cubic AuPAs in P2$_1$3 was studied in PET-OMAD-S (machine-learned potential), where its formation enthalpy equals 0.0 eV atom⁻¹.

Within DFT (PBEsol), tetragonal Al$_4$Ni$_2$CoTi in P4/mmm is found to have a formation enthalpy of -0.5 eV atom⁻¹.

Within r2SCAN meta-GGA, hexagonal Mg$_9$Te$_2$SeC$_9$ in P-62m is found to have a formation enthalpy of -0.1 eV atom⁻¹.

Within RPA@r2SCAN, trigonal In$_2$TeSe in P-3m1 is found to have a formation enthalpy of -0.5 eV atom⁻¹.

orthorhombic Sn$_2$PdLa in Pnma was studied in PET-OMAD-S (machine-learned potential), where its formation enthalpy equals -0.8 eV atom⁻¹.

Within DFT (PBEsol), trigonal HgCd$_2$Se$_2$Te in P3m1 is found to have a formation enthalpy of -0.4 eV atom⁻¹.

La2ScNi9 in R-3m was studied in DFT (PBEsol), where its formation enthalpy equals -0.3 eV atom⁻¹.

Experimentally, CaTe (B1, Fm-3m) has a formation enthalpy of -263.6 kJ/mol (298.15 K). Within MS-B86bl, CsCl-type CaTe is found to have a formation enthalpy of -1.4 eV atom⁻¹.

monoclinic Al$_7$GaN$_2$As$_6$ in Pm was studied in r2SCAN meta-GGA, where its formation enthalpy equals -0.6 eV atom⁻¹.

Within PET-OMAD-S (machine-learned potential), orthorhombic SnSi$_6$C$_3$Ge$_4$ in Imm2 is found to have a formation enthalpy of 0.3 eV atom⁻¹.

Within r2SCAN meta-GGA, Cs2TeCl2Br4 in I4/mmm is found to have a formation enthalpy of -1.4 eV atom⁻¹.

Au2HgGeS4 in I-42m was studied in DFT (PBEsol), where its formation enthalpy equals -0.1 eV atom⁻¹.

Within r2SCAN meta-GGA, Y2Pt3PdZn2 in P3m1 is found to have a formation enthalpy of -1.0 eV atom⁻¹.

monoclinic CuMg$_2$F$_8$ in C2/m was studied in GAM (remark: doubtful: it includes the strain energy of another functional's geometry), where its formation enthalpy equals -2.2 eV atom⁻¹.

TaIr3Al2 in P4/mmm was studied in HSE06 hybrid DFT, where its formation enthalpy equals -1.1 eV atom⁻¹.

NbMoCr2N2 in P4mm was studied in DFT (PBEsol) (remark: doubtful: it includes the strain energy of another functional's geometry), where its formation enthalpy equals -0.7 eV atom⁻¹.

As measured, MgTiO3 (R-3) has a formation enthalpy of -1570 kJ/mol (298 K, Kubaschewski's thermochemical tables). Within r2SCAN meta-GGA, MgTiO3 in P4mm is found to have a formation enthalpy of -3.0 eV atom⁻¹.

Within HSE06 hybrid DFT, monoclinic Zn$_2$Mg$_2$S$_2$TeSe in Pm is found to have a formation enthalpy of -1.1 eV atom⁻¹.

hexagonal Bi$_3$CuCo in P6$_3$mc was studied in vdW-DF-C09, where its formation enthalpy equals 0.3 eV atom⁻¹.

Within HSE06 hybrid DFT, tetragonal GaNi$_8$ in I4/mmm (remark: doubtful: the cell isn't fully relaxed) is found to have a formation enthalpy of -0.2 eV atom⁻¹.

orthorhombic Sn$_2$MgPbSe$_4$ in Cmmm was studied in DFT (PBEsol), where its formation enthalpy equals -0.6 eV atom⁻¹.

cubic Bi$_2$SnZn in Fm-3m was studied in DFT (PBEsol), where its formation enthalpy equals 0.2 eV atom⁻¹.

monoclinic Bi2AlS4I in C2/m, no. 12 was studied in r2SCAN meta-GGA, where its formation enthalpy equals -0.7 eV atom⁻¹.

monoclinic Na2LaInSe4 in P2/m, no. 10 was studied in PET-MAD-S 1.6 (machine-learned potential), where its formation enthalpy equals -1.5 eV atom⁻¹.

Within r2SCAN meta-GGA, orthorhombic ZnPbSrSb$_2$ in Cmc2$_1$ is found to have a formation enthalpy of -0.5 eV atom⁻¹.

Within MS1, tetragonal ZnMgSe$_2$ in I-42d is found to have a formation enthalpy of -1.0 eV atom⁻¹.

Within r2SCAN meta-GGA, rhombohedral Au$_2$LuLaO$_6$ in R32 is found to have a formation enthalpy of -1.7 eV atom⁻¹.

Within DFT-LDA, rhombohedral AgPtF$_6$ in R-3 is found to have a formation enthalpy of -1.5 eV atom⁻¹.

Within MACE-MPA-0 (machine-learned potential), Zr6RuO in P-1 is found to have a formation enthalpy of -0.8 eV atom⁻¹.

trigonal Cu$_2$Au$_7$ in P-31m was studied in r2SCAN meta-GGA, where its formation enthalpy equals 0.0 eV atom⁻¹.

Within DFT (PBEsol), Sr2CuF8 in C2/m is found to have a formation enthalpy of -2.6 eV atom⁻¹.

Within DFT (PBEsol), trigonal Al$_6$Cu$_2$AgPt in P3m1 is found to have a formation enthalpy of -0.3 eV atom⁻¹.